Task: estimate the r²SCAN linear response result for orthorhombic VCrAs2 (space group Pmc21) (transition: Néel).
Answer: mean-field Néel temperature T_N from linear-response theory 857 K, paramagnetic Curie temperature θp from linear-response theory 41 K, linear-response magnon bandwidth W 353 meV and spin-wave velocity vsw from linear-response theory 52.7 km s⁻¹

As measured, GdPdBi (F-43m) has a Curie-Weiss temperature of -49.6 K (from the magnetic susceptibility, on a single crystal).
Q: What does r²SCAN+U linear response give for half-Heusler GdPdBi (transition: Néel)?
A: The mean-field Néel temperature T_N from linear-response theory is 26 K, the paramagnetic Curie temperature θp from linear-response theory is -64 K, the linear-response magnon bandwidth W is 3 meV and the spin-wave velocity vsw from linear-response theory is 1.5 km s⁻¹.